| Compound | Space group | System | Method | Remark | Ionization energy [eV] | experiment |
|---|---|---|---|---|---|---|
| InN2Sc(110) | P4/mmm | 9.1 Å film | revPBE | - | 3.6 | - |
| zinc-blende ZnS | F-43m | (110) surface, 5.7 Å film | PBE+D3(BJ) | - | 6.0 | ionisation energy 7.5 eV ((110) face, photoemission) |
| NaSrP | P-62m | (10-10) surface, 13.3 Å film | PBE | - | 2.7 | - |
| wurtzite BP | P63mc | (10-10) surface, 8.3 Å film | LDA | - | 5.3 | - |
| CdZnSeTe | R3m | (11-20) surface, 12.7 Å film | PBE | - | 5.1 | - |
| BiSbSe3 | R3m | sheet, 2 layers | PBE+D3 | doubtful | 5.3 | - |
| GeSi5(100) | I-4m2 | 3.9 Å film, hydrogen-capped | HSE06@PBE | - | 5.5 | - |
| chlorargyrite (AgCl) | - | (001) facet, 5.6 Å film | PBE0@PBE | - | 7.4 | AgCl (Fm-3m): ionisation energy 6 eV (photoemission threshold) |
| AlSb(110) | F-43m | 10.9 Å film | HSEsol | - | 5.3 | ionisation energy 5.22 eV ((110) face) |
| Cl3Y | C2/m | 2D form, 1 layer | HSE06@PBE | - | 9.4 | - |
| Cd5Se4Te(100) | I-4m2 | 6.7 Å film | optB88-vdW | - | 5.5 | - |
| MoS5SeW2 | Cm | 2D form, 2 layers | r2SCAN+D3(BJ) | doubtful | 5.7 | - |
| Se2Sn | - | 2D form | r2SCAN+rVV10 | - | 6.3 | - |
| BiSb3Te6 | Cm | 2D form, 2 layers | PBE+D3(BJ) | - | 4.4 | - |
| zincblende GeSn(110) | - | 6.6 Å film, hydrogen-capped | PBE | - | 4.7 | - |
| S3SeSn2 | C2/m | 2D form, 1 layer | HSE06@PBE | - | 6.7 | - |
| SeTeW | - | 2D form | PBE | doubtful | 5.3 | - |
| GaSeTeTl | P3m1 | 2D form, 2 layers | HSE06 | doubtful | 6.0 | - |
| FK(001) | Fm-3m | 13.6 Å film | PBE | - | 6.0 | FK (Fm-3m): ionisation energy 10.44 eV (photoelectric threshold) |
| Hf3S2Se2Te2 | C2/m | 2D form, 1 layer | r2SCAN+D3(BJ) | - | 5.0 | - |
| GeN4Si2(010) | P21/m | 7.4 Å film | PBE | - | 5.8 | - |
| GeMgN2(11-20) | P3m1 | 9.6 Å film | PBE+D3(BJ) | - | 4.9 | - |
| SSeZr | P3m1 | 2D form, 1 layer | rev-vdW-DF2 | doubtful | 6.0 | - |
| 2H beta-GaSe | - | 2D form, 3 layers | r2SCAN | - | 5.6 | GaSe (phase not stated): ionisation energy 5.4 eV |
| Ga2InN3(010) | Imm2 | 15.0 Å film | HSE06@PBE | - | 6.6 | - |
| SSeZn2(100) | Pmn21 | 7.8 Å film | PBEsol | - | 6.0 | - |
| AlO3Sc(11-20) | R3c | 5.1 Å film | LDA | - | 6.8 | - |
| Al4GaP5(11-20) | R3m | 7.7 Å film | PBEsol+D3 | - | 5.5 | - |
| chalcopyrite AgGaS2(110) | I-42d | 6.1 Å film | HSE06+D3(BJ)-ATM | - | 6.7 | - |
| Sb4Se3Te3 | Cm | sheet, 1 layer | PBE+D3(BJ) | doubtful | 4.9 | - |
| InGa2P2Sb | P3m1 | (11-20) surface, 8.1 Å film | PBEsol | - | 4.9 | - |
| Si3C2Ge | C2221 | (110) surface, 9.1 Å film | PBE | - | 4.5 | - |